Sr2Cs3H7 (I4/mmm)
functional: r2SCAN+U, at the ground state's structure
estimated energy separation from the Ce³⁺ 5d state to the conduction band minimum: 1.47 eV

BaAs2O6 (C2/c)
functional: hybrid DFT (HSE06)
theoretical minimum direct energy gap: 5.02 eV

Mn2Ni6PbTe3O18 (P63/m)
functional: r2SCAN+U
atomic volume: 11.0 Å^3/atom

V5TaC4 (C2/m), S_{i}
functional: DFT (r2SCAN)
binding energy for single-S insertion: 0.23 eV
excess volume of the cell with one added S atom over the pristine cell: 11.1 Å3
change in total magnetization of the cell upon insertion of one S atom: 0.00 μB

Ca3Ta4O12F2 (R-3m)
functional: hybrid DFT (HSE06)
theoretical minimum direct energy gap: 5.37 eV
theoretical band gap with SOC: 5.01 eV

cubic CrN
functional: r2SCAN+rVV10
theoretical minimum direct energy gap: 0.64 eV

Al15C8SbS8 (P1), non-spin-polarized
functional: r2SCANh
density ρ: 2.93 g/cm3

Sr2MgWO6 (I4/m), (110) surface, sites: 1
functional: RPA, on RPBE's structures
ΔE_H* (RPA): 0.84 eV

Zn2MgS3 (Cmc21)
functional: G0W0 with spin-orbit coupling
theoretical band gap: 4.33 eV

β-Mo2N, (001)-oriented surface
functional: the study of adsorption in the RPA (on RPBE's orbitals and structures)
RPA energy of CO bound to a single surface atom minus that at its lowest-energy other site: -0.24 eV

V3B2 (P4/mbm), (221)-oriented surface
functional: DFT (r2SCAN)
surface energy σ: 3.87 J/m²

CaBa2SeO6 (Fm-3m)
functional: DFT (r2SCAN)
net magnetic moment μ: 0.00 μB/atom

Pd5Te2 (C2/m), (20-1)-oriented surface
functional: RPBE
DFT-RPBE adsorption energy E_ads of H: -0.22 eV
adsorption energy of CO calculated with the RPBE functional: -0.987 eV
relative adsorption energy E_ad(H) − E_ad(CO) at the RPBE level: 0.77 eV

AlHf4N2 (Cmcm)
functional: DFT (r2SCAN)
atomic volume: 15.1 Å^3/atom

CuLi2As (P63/mmc)
functional: DFT (r2SCAN)
B_0: 57 GPa

In2Mg2Se5 (P-3m1)
functional: hybrid DFT (HSE06)
theoretical minimum direct energy gap: 1.45 eV

Ge4Se3S (P-1)
functional: hybrid DFT (HSE06)
theoretical minimum direct energy gap: 1.47 eV
theoretical band gap with SOC: 1.46 eV
measured: GeS0.25Se0.75 (alloy, Pnma): band gap = 1.27 eV (nanostructure, diffuse reflectance)

TmAgMo2O8 (P4/nnc), no spin
functional: DFT (r2SCAN)
B_0: 78 GPa

W2O3(PO4)2 (Pnma)
functional: DFT (r2SCAN)
elongation of the Wulff shape: 1.28
Wulff shape flatness: 1.138
surface area fraction of the dominant form on the equilibrium crystal shape: 38 %
weighted surface energy of the Wulff shape: 0.83 J/m²
energy of formation of a 5 nm nanocrystal: -2.215 eV per atom
Wulff shape sphericity Ψ: 0.84

PtZn3Cd8Te12 (P1), non-spin-polarized
functional: r2SCAN+rVV10
atomic volume: 31.9 Å^3/atom

Be8NbMg7Si16P32 (I-4)
functional: DFT (r2SCAN)
remark: the magnetic order is undecided
highest magnetic moment on any atom: 0.58 μB
magnetisation μ_0M: 0.01 T
magnetic energy difference ΔE = E_other − E_FM (lowest-energy other order): 0.0 meV per magnetic atom

FeTeSe (P213)
functional: r2SCAN+rVV10
ΔE_f: -0.17 eV per atom

Ta4Sr5O15 (P-3m1)
functional: hybrid DFT (HSE06)
net magnetic moment μ: 0.00 μB/atom

orthorhombic Cu2GeSe3, (010)-oriented surface
functional: the study of adsorption in HSE06 (starting from r2SCAN's structures)
hybrid-DFT (HSE06) adsorption energy for *O: 2.48 eV

Ba3As2P (P-62m)
functional: G0W0@r2SCAN (with r2SCAN's spin-orbit coupling added)
minimum vertical band gap from one-shot GW with spin-orbit coupling: 1.46 eV
theoretical E_g,dir − E_g (G0W0+SOC): 0.23 eV

orthorhombic Bi2SiO5 (Cmc21), (310)-oriented surface
functional: band alignment (HSE06, as a correction to r2SCAN)
remark: about 1.4 eV less on a face of like energy
HSE06 hole injection barrier from InP: 1.71 eV

Al2ZnO4 spinel
functional: hybrid DFT (HSE06)
net magnetic moment μ: 0.00 μB/atom

Ir2CaO6 (P-31m)
functional: hybrid DFT (HSE06)
ΔE_f: -1.22 eV per atom

stannite Cu2HgGeTe4 (I-42m), (001) surface
functional: DFT (r2SCAN)
remark: on (001), next to Cu and Te
r2SCAN activation energy for H2 dissociation from the gas phase: 1.782 eV
dissociative chemisorption energy of H2 with fragments on neighbouring sites at the r²SCAN level: 1.65 eV
energy of the H2 dissociation transition state with the r2SCAN functional: 1.78 eV

Ga15InGe8S8 (C2)
functional: r2SCANh
theoretical band gap: 1.62 eV

CaSiF6 (R-3)
functional: r2SCAN+rVV10
B_0: 23 GPa

ZnCd3Se4 (P-43m)
functional: G0W0 with spin-orbit coupling
theoretical band gap: 1.76 eV